the study of a defect (r2SCAN, against HSE06's band edges) predicts that Na substituting for Ga in monoclinic Ag₂Ga₂SeS₃ (#5) has a defect's formation energy in mid-gap, under the growth that favours it of 1.76 eV and a defect's formation energy in mid-gap on its cheapest site, under the growth that favours it of 1.76 eV.

HSE06 gives Gd3YO6 (R-3) a formation energy of -3.58 eV/atom.

r2SCAN+rVV10 gives Th2Mn12P7 (P-6) a largest atomic moment of 3.74 μB, a magnetisation of 0.00 T, a size of the spin polarisation at Fermi level of 0.00 % and a lead of parallel spins over the best other order of -114 meV per magnetic atom.

r²SCAN gives cubic Fe₃Pd (#225) a volume of 12.9 Å³/atom. In experiments on Fe3Pd (Pm-3m), the volume is 13.91 Å³/atom (diffraction).

r2SCAN+rVV10 gives monoclinic Sc₂Sn₂O₇ (#11) a magnetic moment of 0.00 μB/atom.

r²SCAN gives an orthorhombic CeTmRu(001) slab (#62) a work function of 2.70 eV.

r2SCANh gives argyrodite-type Ag₇TaS₆ (#7) a calculated least direct gap of 1.65 eV, a calculated band gap with spin-orbit coupling of 1.64 eV, a density of 6.23 g/cm³ and an energy above competing phases of 10 meV/atom.

derived from a search for surface states (r2SCAN) predicts that tetragonal MgBeS₂ (#122) (remark: may differ on a face or cut of like energy) has a share of the crystal's semilocal gap that the face keeps of 100 %.

HSE06 gives tetragonal Ba₄Hf₃O₁₀ (#139) a calculated band gap of 5.19 eV.

r2SCAN+U gives a neutral Fe vacancy in beta-bismuth iron oxide (#62) a change of the net moment by a vacancy of 2.35 μB.

the study of doping limits (r2SCAN+rVV10, against HSE06's band edges) gives hexagonal Bi₂Ge₂Te₅ a n-type doping limit below the conduction-band bottom of 0.70 eV and a p-type doping limit above the valence-band top of 0.30 eV.

r²SCAN predicts that a tetragonal La₂Si(110) slab (#139) has a surface energy of 0.81 J/m2.